DFT results

- double perovskite AlO$_{6}$Sr$_{2}$Ta [Fm-3m, #225], rubidium incorporated on the strontium sublattice (RbSr), sublattice concentration 1/8: mTASK calculated largest energy gap near the Fermi level 4.960 eV, calculated HOMO-LUMO energy gap ΔE$_{HL}$ 0.000 eV
- TiRuIrSn [I-4m2], Zn substituting for Sn, 1 in 8: r2SCAN a 4.251 Å, c-axis length 6.807 Å, avg. dopant–NN distance (12 neighbors) 2.768 Å, ΔV$_{atom}$/V$_{atom}$ -1.251 %
- (001) BiZr surface [P4/nmm, #129], 18.8 Å thick layer: HSE06 (remark: doubtful: it includes the strain energy of another functional's geometry) surface formation energy 0.19 J m⁻²
- Rh$_{8}$W [I4/mmm, #139]: LDA DOS near E$_{F}$ (about ±0.4 eV) 1.040 states/eV per atom
- fcc Ag: SCC-DFTB (tight binding) DOS near E$_{F}$ (about ±0.2 eV) 0.337 states/eV per atom, average electron speed at the Fermi level 11.68 10⁵ m/s
- InCrS3 [Cmc21], sheet, 1 layer: rVV10 energy of cleavage 0.43 J m⁻²
- Ge$_{2}$MoSi$_{4}$Ta$_{2}$ [C2, #5], neutral silicon vacancy (VSi) (next to 2 Ge, 3 Mo, 3 Si and 2 Ta), 27-atom supercell, elemental reference states: LAK (remark: doubtful: it includes the strain energy of another functional's geometry) formation energy E$_{f}$ 1.00 eV
- Nb$_{2}$Se, atomically thin sheet: vdW-DF-cx work function Φ 3.98 eV
- AsCoO$_{4}$ [Imma, #74]: HSE06 average volume per atom 10.3 A^3/atom
- AlIn$_{2}$PdRh$_{2}$Zr$_{3}$ [Amm2, #38]: r2SCAN DOS near E$_{F}$ (about ±0.4 eV) 0.468 states/eV per atom, E$_{mix}$ (ref. Zr$_{3}$Rh$_{2}$PdAl$_{3}$ and Zr$_{3}$Rh$_{2}$PdIn$_{3}$, both P-62m) -9.559 meV atom⁻¹
- (10-10) AuBaPd$_{2}$ surface [R-3m, #166], 8.0 Å thick layer: MACE-MPA-0 (machine-learned potential) surface formation energy 0.84 J m⁻²
- Se$_{2}$V [P-6m2, #187], atomically thin sheet, layer count 3: r²SCAN+D3(BJ) maximum spin magnetic moment on a single atom 1.107 Bohr magnetons
- SrRuSn3 [I4mm], (100) surface, 7.2 Å film: PBEsol DOS near E$_{F}$ (about ±0.2 eV) 0.798 states/eV per atom
- As$_{2}$Ga$_{7}$P$_{2}$Sb$_{3}$ [Cm, #8], neutral gallium vacancy (VGa) (site 6 of 7), 42 atoms/cell: HSE06 (remark: doubtful) net magnetic moment of the simulation cell (spin only) 0.500 Bohr magnetons, maximum spin magnetic moment on a single atom 0.065 Bohr magnetons
- AlCu$_{4}$Ti$_{3}$ [Pmm2, #25], palladium incorporated on the copper sublattice (PdCu) (site 3 of 3), sublattice concentration 1/16: HSE12s DOS near E$_{F}$ (about ±0.4 eV) 0.461 states/eV per atom
- Zr2Pd2AlSb [I-42d], (110) surface, 11.0 Å film: HISS+SOC (remark: doubtful: the gap is so narrow that the bands may be crossed or inverted) calculated energy band gap 0.11 eV
- cubic O$_{3}$SrTi [Pm-3m, #221]: rigid-ion Morse (force field) average volume per atom 12.1 A^3/atom; vs experiment: volume 11.91 Å³/atom (diffraction)
- ilmenite CdO$_{3}$Sn [R-3, #148], silver incorporated on the tin sublattice (AgSn), 25% Ag-doped: PBEsol net magnetic moment of the simulation cell (spin only) 1 Bohr magnetons, maximum spin magnetic moment on a single atom 0.284 Bohr magnetons
- ordered Cd$_{0.2}$Hg$_{0.4}$Zn$_{0.4}$S [R3m, #160]: PET-OMat-S (machine-learned potential) enthalpy of formation -0.47 eV/atom
- Hf$_{3}$RuSZr$_{3}$ [P1, #1]: r2SCAN calculated energy band gap 0.00 eV
- CoGe$_{2}$ScZr [C2/m, #12], neutral interstitial zirconium (Zr$_\text{i}$), 30-atom supercell, elemental reference states: r²SCAN+rVV10 (remark: doubtful: it includes the strain energy of another functional's geometry) formation energy E$_{f}$ 4.03 eV
- ZrCuSiP [P4/nmm]: PBEsol average volume per atom 14.8 A^3/atom
- O$_{5}$Sc$_{6}$ [C2/m, #12]: MACE-MPA-0 (machine-learned potential) Hill shear modulus 90.86 GPa, Young's modulus (Voigt–Reuss–Hill average) 231.2 GPa, ν$_{H}$ 0.272, polycrystalline longitudinal sound velocity 8.302 km/s, transverse sound velocity v$_{t}$ of the polycrystalline aggregate 4.644 km/s, elastic Debye temperature θ$_{D}$ 662.6 K
- scheelite O$_{4}$ScV, bismuth incorporated on the scandium sublattice (Bi$_\text{Sc}$), sublattice concentration 1/8: SCAN+rVV10 (remark: doubtful: it includes the strain energy of another functional's geometry) ΔE$_{sub}$ 7.00 eV